First-principles data

tetragonal CuInGeSe4 [I-4, no. 82]
functional: r2SCAN
ρ_calc: 5.23 g/cc
E_compound − E_competing phases: -4 meV atom⁻¹
cohesive energy (E_coh): 3.36 eV atom⁻¹

monoclinic Ag2ZnSiSe2S2 [C2, no. 5]
functional: r2SCAN
total magnetic moment per atom: 0.00 μ_B/atom

triclinic Sr6Nb2O11 [P1, no. 1]
functional: r2SCAN
total magnetic moment per atom: 0.00 μ_B/atom

Ba4Nb2O9 [P-62m], (11-22) surface
functional: PBEsol
remark: may be polar
surface energy γ: 0.66 J m-2

tetragonal Nb3B2 [P4/mbm, no. 127]
functional: r²SCAN, for the best-conducting or the mean polarisation
remark: above a zero of ε1 at 1.53 eV that is too damped to count
lowest plasmon energy (best-conducting or mean polarization): 22.63 eV

hexagonal AcSi3 [P63/mmc, no. 194]
functional: r2SCAN
modulus of rigidity: 46 GPa
Young's modulus E: 115 GPa

monoclinic Ba2GeTe2Se2 [P21/m, no. 11]
functional: HSE06
computed smallest direct gap: 1.44 eV

cubic SnC [Fm-3m, no. 225]
functional: r²SCAN+rVV10
plasma frequency along the a axis: 6.53 eV
plasma frequency along the b axis: 6.53 eV
ħω_p,c: 6.53 eV
plasma frequency maximized over polarization directions: 6.53 eV

monoclinic Nd2MgNiO6 [P21/c, no. 14]
functional: r²SCAN+U
ρ_calc: 6.95 g/cc
E_compound − E_competing phases: -5 meV atom⁻¹

SmI3·9H2O [Pmmn]
functional: the Bethe-Salpeter equation (on r²SCAN's bands, from G0W0's gap)
remark: 4f levels left out
computed E_opt (lowest bright exciton, QP gap from G0W0): 6.20 eV

tetragonal SrO2 [I4/mmm, no. 139]
functional: r2SCAN
average volume per atom: 13.9 Å³/atom
expt.: volume 13.76 Å³/atom (diffraction)

hexagonal ZrCu2Zn3 [P6/mmm, no. 191]
functional: r²SCAN+rVV10
average volume per atom: 14.3 Å³/atom

orthorhombic CdBeSe2 [Pna21, no. 33]
functional: TASK
TASK-calculated energy separation between the lowest direct gap and the fundamental gap: 0.00 eV

tetragonal Pr3Mo2N6(101) surface [I4/mmm, no. 139]
functional: r2SCAN
surface energy γ: 1.20 J m-2

MoNi2Rh [Pmm2]
functional: r2SCAN
incompressibility: 264 GPa

rhombohedral In3S4 [R-3m, no. 166]
functional: optB86b-vdW
total magnetic moment per atom: 0.00 μ_B/atom

calcite LuBO3 [R-3c, no. 167]
functional: Boltzmann equation in r²SCAN
relative coherence contribution to the lattice thermal conductivity at room temperature (BTE, r2SCAN): 2.55 %
ratio of maximum to minimum directional lattice thermal conductivity at room temperature from the Boltzmann transport equation with the r2SCAN functional: 1.10
lattice thermal conductivity along the least conductive direction at room temperature (r2SCAN): 8.59 W m-1 K-1
mean phonon Γ/ω at room temperature (r2SCAN BTE): 1.66 %
isotropic average of the lattice thermal conductivity tensor at room temperature (Boltzmann transport, r2SCAN meta-GGA): 8.87 W m-1 K-1

R-Nb2O5
functional: r²SCANh
computed smallest direct gap: 4.26 eV
computed band-gap energy (incl. SOC): 3.60 eV
ρ_calc: 4.53 g/cc
E_compound − E_competing phases: -74 meV atom⁻¹
expt.: Nb2O5 (orthorhombic, Pbam): band gap 3.5 eV; Nb2O5 (phase not stated): density 4.47 g/cm³ (given as specific gravity)

triclinic Fe9O10 [P-1, no. 2], gap: HSE06, wavelength: 496, thickness: 200
functional: an independent-particle absorption spectrum (r²SCAN+U, shifted to HSE06's gap)
computed absorption onset relative to the band gap: 0.11 eV
refractive index at 496 nm: 2.10
Δn at 496 nm: 0.719

orthorhombic BaRh2Ga2 [Fddd, no. 70]
functional: r2SCAN
average volume per atom: 21.6 Å³/atom

cubic VReBe4 [F-43m, no. 216]
functional: r2SCAN
total magnetic moment per atom: 0.00 μ_B/atom

LiNbO3-type MgSnO3
functional: an optimally tuned hybrid (PBE-based)
tuned short-range Fock exchange fraction α: 27.5 %
Wannier spread Ω of the orbital used for tuning: 0.90 Å²

tetragonal Al2SiS [I-42d, no. 122], temperature: 300, mass of: S, mass: 8.0
functional: Boltzmann equation in r²SCAN, with S's mass set to 8
directionally averaged κ_L at room temperature from the r2SCAN phonon BTE with one element's mass altered: 28.61 W m-1 K-1
phonon thermal conductivity κ_ph in the highest-κ direction at room temperature, from the Boltzmann equation with r2SCAN and a modified mass for one element: 28.98 W m-1 K-1
lowest directional κ_L at room temperature (r2SCAN, phonon BTE, mass of one element altered): 28.42 W m-1 K-1
r2SCAN-BTE phonon thermal conductivity anisotropy factor (highest/lowest direction) at room temperature after changing the atomic mass of one element: 1.02
mean phonon thermal conductivity of the isotopically pure crystal at room temperature from the Boltzmann transport equation in r2SCAN, with the mass of one element altered: 28.83 W m-1 K-1
mean phonon Γ/ω at room temperature (r2SCAN BTE, atomic mass of one species altered): 0.93 %

Y3Si5ON9 [Pbcm]
functional: r2SCAN
formation energy per atom: -1.76 eV atom⁻¹

trigonal CaCdSeS [P3m1, no. 156]
functional: HSE06
computed energy gap: 1.70 eV

rhombohedral Ho3FeO6 [R-3, no. 148]
functional: r2SCAN
remark: 4f moments left out
total magnetic moment per atom: 0.00 μ_B/atom

NaAgGa2O4 [I-4]
functional: phonons at Γ and the response to a field (r²SCAN)
total (electronic + ionic) dielectric constant passed to AMSET: 8.3
effective polar phonon frequency in energy units: 53 meV

orthorhombic NaAs [P212121, no. 19]
functional: strained cells' levels (r²SCAN, without spin-orbit coupling)
hole deformation potential: 0.7 eV

orthorhombic Ca3Ti2O7(100) surface [Cmcm, no. 63]
functional: r2SCAN
VBM depth below vacuum: 4.84 eV

monoclinic Ti4WC5 [C2/m, no. 12]
functional: r2SCAN
logarithmically averaged phonon energy ħω_log: 33.8 meV
clean-limit London penetration depth (r2SCAN): 51 nm
clean-limit coherence length (r2SCAN): 251 nm
relative width of the superconducting gap distribution on the Fermi surface (r2SCAN functional): 49 %
electron–phonon coupling constant times mean square phonon energy in r2SCAN: 1167 meV²

tetragonal BaGdSb [I4/mmm, no. 139]
functional: r2SCAN
ρ_calc: 6.27 g/cc
E_compound − E_competing phases: 18 meV atom⁻¹
cohesive energy (E_coh): 3.92 eV atom⁻¹
DOS(E_F): 0.72 per eV per atom

trigonal Sr2Bi2Te5 [P-3m1, no. 164]
functional: r²SCAN+rVV10
ρ_calc: 6.30 g/cc
E_compound − E_competing phases: 37 meV atom⁻¹
cohesive energy (E_coh): 3.39 eV atom⁻¹